With PBEsol, we obtain for YScAg4 [No. 12] (+1.5% biaxial strain parallel to (010)) a volume of 19.5 Å³/atom.
Calculations on CuAl2-type In2Cu [I4/mcm] with r2SCAN yield a density of 8.309 g/cm³, a mean distance to the nearest neighbour of 2.769 Å, a lattice constant a of 6.618 Å, a lattice constant c of 5.351 Å and a mean distance from the In site to its 15 nearest neighbours of 3.223 Å.
Calculations on Eu2Cu2SiGe [No. 187] (fixed Ca2Cu2SiGe cell) with PBEsol (remark: without LO-TO splitting) yield a highest zone-center phonon of 311 cm-1.
Calculations on CoNi3Ag2 [No. 10] with r2SCAN yield a formation energy of 0.26 eV/atom.
With WC, we obtain for Pd2CuIn [No. 123] a density of states within about 0.2 eV of the Fermi level of 0.231 states/eV per atom and a mean Fermi velocity of 6.245 10⁵ m/s.
Calculations on ZnTe [P6422] (+1.2% biaxial strain in the (11-20) plane) with r2SCAN (remark: without LO-TO splitting) yield a highest zone-center phonon of 182 cm-1. As measured, unstrained ZnTe (zinc blende, F-43m) has a highest zone-centre phonon of 177 cm⁻¹ (single crystal, 300 K, off-resonance Raman).
With PBEsol, we obtain for TiZr5 [No. 12] a density of states within about 0.2 eV of the Fermi level of 1.651 states/eV per atom, a shear modulus (Hill average) of 20.85 GPa, a Young's modulus (Hill average) of 58.33 GPa, a Poisson's ratio (Hill average) of 0.399, a longitudinal speed of sound in a polycrystal of 4.326 km/s and a transverse speed of sound in a polycrystal of 1.774 km/s.
Calculations on AlBN2 [Cm] (-0.5% biaxial strain in the (010) plane) with HSE06 yield a calculated smallest direct gap of 4.069 eV.
Calculations on Ba2ReH7 [Cm] (+0.8% biaxial strain in the (001) plane) with r2SCAN yield a calculated band gap of 1.73 eV.
With HSE06, we obtain for WRu3Ge4 [R3] (remark: without LO-TO splitting) a highest zone-center phonon of 303 cm-1.
Calculations on MgCdZn2O4 [No. 119] (+3% biaxial strain parallel to (001)) with LDA yield a volume of 10.6 Å³/atom.
With PBEsol, we obtain for Ga3AlPAs3 [No. 25] (+1.5% biaxial strain parallel to (001)) (remark: doubtful) a static dielectric constant of 14.3.